Computed values

* LaPdBi (F-43m), (100) surface: r2SCAN+rVV10 surface energy per unit area 1.01 J m-2
* Na$_{2}$Pt$_{3}$B (P4$_{3}$32), (110) surface: r2SCAN meta-GGA electron work function 2.62 eV
* MgCd$_{4}$O$_{5}$ (R$\bar{3}$m): r2SCAN meta-GGA K$_{0}$ 150 GPa
* Nb$_{5}$Mo (C2/m): r2SCAN meta-GGA net spin moment 0.00 μB per atom
* GdCo4Sn6 (I-42m): r2SCAN meta-GGA K$_{0}$ 111 GPa
* HfWRe (Cmcm), NM calculation: r2SCAN meta-GGA calculated density 17.94 g/cm³, E$_{coh}$ 7.56 eV atom⁻¹, DOS(E$_{F}$) 0.389 per eV per atom
* Ba$_{3}$(AsO$_{4}$)$_{2}$ (R$\bar{3}$m): r2SCAN, at 300 K with vibrations V(300 K) from r2SCAN with phonon contributions 16.09 Å3/atom [experiment: volume 15.63 Å³/atom (diffraction)]
* sulvanite-type Cu$_{3}$NbSe$_{4}$: HSE06 hybrid DFT calculated band gap 2.20 eV [experiment: band gap 2.14 eV (powder, optical absorption)]
* monazite-type BiPO$_{4}$ (P2$_{1}$/c): r2SCAN+rVV10 enthalpy of formation -2.15 eV atom⁻¹ [experiment: formation enthalpy -1173 kJ/mol, or -2.026 eV/atom (monoclinic)]
* Cu33Ag7 (P1): r2SCAN meta-GGA K$_{0}$ 147 GPa
* Ti$_{3}$MoIr$_{2}$ (P$\bar{3}$m1), (01$\bar{1}$4) surface: r2SCAN meta-GGA electron work function 3.81 eV
* Bi$_{2}$Sb$_{2}$Te$_{3}$Se$_{3}$ (R3m), (11$\bar{2}$0) surface: the study of adsorption in HSE06+D4 (starting from r2SCAN+rVV10's structures) CO adsorption energy (HSE06+D4) -0.16 eV